First-principles data

Task: estimate the PBEsol0 result for an In₂GaAlSb₄(010) slab (space group #8) (t_film = 9.1 Å).
Answer: computed minimum direct energy gap 2.166 eV

Q: What does DFT-PBE give for a wurtzite zinc telluride(112̄0) slab (t_film = 8.6 Å)?
A: The computed bandgap is 2.16 eV.
Experimentally, ZnTe (P63mc) has an optical gap of 3.13 eV (nanostructure, 1.5 nm, (11-20) face, UV-Vis absorption).

Task: estimate the DFT-PBE result for a Na₂CdCl₄(010) slab (space group #55) (t_film = 5.9 Å).
Answer: conduction band minimum below the vacuum level 2.94 eV

Task: estimate the RPBE result for Zn substituting for Li in LiMnAs (space group P4/nmm) (1 in 8).
Answer: total spin moment ms of the cell 0.001 Bohr magnetons and largest atomic spin magnetic moment 3.507 Bohr magnetons

Q: What does DFT (LDA) give for the (001) surface of SnSi2O6 (space group C2/c) (5.1 Å film)?
A: The computed minimum direct energy gap is 1.784 eV.

Task: estimate the r2SCAN+D4 result for the (110) facet of MgO (magnesium oxide) (space group #216) (t_film = 6.5 Å).
Answer: ionization energy 5.83 eV
Experiment gives MgO (Fm-3m) an ionisation energy of 6.7 eV (MIES).

Q: What does DFT-PBE give for a neutral Al vacancy in In3AlP3As (space group R3m) (32-atom cell) (remark: doubtful: the moment doesn't fit the electron count, so bands are partly filled on this k-mesh)?
A: The computed maximum gap around the Fermi energy is 0.627 eV and the computed occupied-unoccupied gap is 0.000 eV.

Task: estimate the DFT-r2SCAN result for Ga₆N₂As₃Sb (space group #8).
Answer: computed bandgap 0.00 eV

Task: estimate the HSE06@PBE result for HfZrCl₈ (space group #1).
Answer: computed maximum gap around the Fermi energy 5.233 eV and computed occupied-unoccupied gap 5.233 eV

Task: estimate the DFT-PBE result for the (100) facet of CuSbS₂ (copper antimony disulfide) (space group #31) (t_film = 5.8 Å) (remark: doubtful: it includes the strain energy of another functional's geometry).
Answer: surface energy σ 0.21 J/m^2

Q: What does DFT-r2SCAN give for BaHg (space group Pm-3m)?
A: The DOS near EF (about ±0.4 eV) is 0.758 states/eV per atom.

Task: estimate the DFT (LDA) result for ZnMnTe₂ (space group #149) (remark: not the ground state).
Answer: magnetization M 1.06 μB per atom

Q: What does DFT-PBE give for a NbVAsP(100) slab (space group #44) (t_film = 8.3 Å)?
A: The average nearest-neighbour interatomic distance is 2.439 angstrom, the film thickness t from the outermost nuclear positions is 7.009 angstrom and the minimum distance between any two atoms is 2.340 angstrom.

Q: What does DFT-r2SCAN give for Cd₂SSe (space group #115)?
A: The unit-cell parameter a is 4.247 angstrom and the cell length c is 6.003 angstrom.

Q: What does AM05 give for a Ga₅As₄Sb(112̄0) slab (space group #160) (t_film = 8.3 Å)?
A: The computed bandgap is 1.05 eV.

Task: estimate the DFT-PBEsol result for an atomically thin sheet of GeBi₂Te₄ (in-plane strain εxx = εyy = +1%).
Answer: unit-cell parameter a 4.306 angstrom and height difference Δz between the highest and lowest atoms 11.01 angstrom